Compound; Symmetry; Case; Method; Remark; Result; experimental value
cesium lead iodide; P4/mmm, No. 123; -; r2SCAN+rVV10; -; "density 5.31 g/cm³; energy above competing phases 81 meV/atom; cohesive energy 2.76 eV/atom"; -
GaO(OH); R3m; -; r2SCAN; without LO-TO splitting; top optical phonon 2651 cm-1; -
OsBaSi; P4/nmm, No. 129; -; PBE; -; energy of formation -0.38 eV/atom; -
wurtzite aluminum phosphide; P63mc, No. 186; -; r2SCAN; -; bulk modulus 90 GPa; AlP (F-43m): bulk modulus 95 GPa
Yb5K2Si12; P-4m2, No. 115; -; r2SCAN+rVV10; -; volume 20.5 Å³/atom; -
GaLaSi; I41md, No. 109; -; r2SCAN; -; net moment 0.00 μB/atom; -
ATO-type SiO2 at 207 K and 6 bar; -; Kr alone; VASP (PBE-D3); -; "barrier through the crystal 0.350 RT; log10 of the Henry constant in mmol/(g bar) 2.77"; -
CuLa3O5; R3m, No. 160; -; r2SCAN; -; energy of formation -3.12 eV/atom; -
cubic HgCsCl3; -; -; HSE06+D3; -; net moment 0.00 μB/atom; -
CsCl-type IrZr; -; -; PBE; -; energy of formation -0.78 eV/atom; -
Cs3As2Cl9; P-3m1; -; r2SCAN+rVV10; -; "density 3.49 g/cm³; energy above competing phases -53 meV/atom; cohesive energy 3.05 eV/atom"; -
Ba3BiBO3; P63/mmc; (0001) surface; r2SCAN+rVV10; may be polar; surface energy 0.81 J/m2; -
Al32Ga16N48:C at a strain of −1%; -; -; VASP (PBEsol, Makov-Payne); -; "(+/−) depth 0.280 eV; optical ionisation energy 1.76 eV"; -
CaLi2O2; P-3m1, No. 164; -; BEEF-vdW; -; volume 10.8 Å³/atom; -
Sn2Ti3C2 (0001); P-3m1, No. 164; -; PET-MAD; -; "transition-state energy for splitting H2 by a learned potential, which relaxed the structures 0.99 eV; adsorption energy of whole H2 by a learned potential, which relaxed the structures -0.12 eV; energy of H2's fragments side by side by a learned potential, which relaxed the structures 0.28 eV"; -
RhRuLa2Ge2; P-4m2, No. 115; -; r2SCAN; -; volume 22.1 Å³/atom; -
NbLaN2; R-3m, No. 166; -; r2SCAN; -; net moment 0.00 μB/atom; -
CAN-type AlAsO4 with Zn and a proton; -; -; our DFT code (PBE-D3); -; "binding of NH3 91.0 kJ/mol; binding of H2O 42.1 kJ/mol; binding of PH3 40.2 kJ/mol; largest sphere that passes 4.8 Å"; -
andalusite (Al2SiO5); -; -; r2SCAN; -; energy of formation -3.21 eV/atom; formation enthalpy -2590.3 kJ/mol, or -3.3558 eV/atom (andalusite, 298 K)
Pt/Ir/Au(111) at +1% strain, 300 °C, 100 Pa; -; -; our DFT code (PBE); counted from water less hydrogen; energy of adsorbed O 0.89 eV; -
GaAs, doped with 10^18.2 cm⁻³ Be, grown at 550 °C with anion share 0.55 and 10^−1 bar of hydrogen, annealed at 400 °C; -; -; HSE (33% exact exchange) defect energies in mass action; -; "log10 of the holes per cm³ 18.20; supersaturation -0.440 eV"; -
Sn2CdTe4; R-3m, No. 166; -; r2SCAN+rVV10; -; volume 30.8 Å³/atom; -
RhScP (11-21); P-62m, No. 189; -; RPBE; -; adsorption energy of C by RPBE 2.63 eV; -
Ni12TbB6 (11-23); R-3m, No. 166; nonmagnetic calculation; r2SCAN; -; work function 4.88 eV; -
thallium tungstate; P-3m1, No. 164; -; r2SCAN+rVV10; -; energy of formation -1.75 eV/atom; Tl2WO4 (phase not stated): formation enthalpy -1159 kJ/mol (298 K)
rock-salt CsH; Fm-3m; -; r2SCAN; -; "density 3.42 g/cm³; energy above competing phases -69 meV/atom; cohesive energy 1.77 eV/atom"; density 3.4 g/cm³ (298 K), cohesive energy 82 kcal/mol (atomization energy per formula unit)
D019 YMg3; P63/mmc; interstitial H; r2SCAN; -; "binding energy of one added H atom 0.63 eV; volume that one added H atom takes up 2.9 Å³; change of the cell's net moment with one H atom added 0.00 μB"; -
Li2BaTh3Ge4; R-3m; -; r2SCAN; -; volume 26.3 Å³/atom; -
lutetium oxysulfate; C2/c, No. 15; -; r2SCAN; -; net moment 0.00 μB/atom; -
H–Si(NH)–S–Si–Cl dimer under a strain of +0.5%; -; -; PBE; -; "strain and crowding energy 1.50 eV per dimer; ionisation energy 5.34 eV"; -
AlH3; Fd-3m; -; r2SCAN; -; energy of formation -0.06 eV/atom; formation enthalpy -7.99 kJ/mol, or -0.0207 eV per atom (by differential scanning calorimetry)
0.64 µm of Ga4As3P, doped to 1e15 cm⁻³; -; -; PBE phonon scattering with HSE06-matched bands in an energy-diffusion equation; -; electrons' drift velocity at breakdown 0.559 10⁷ cm/s; -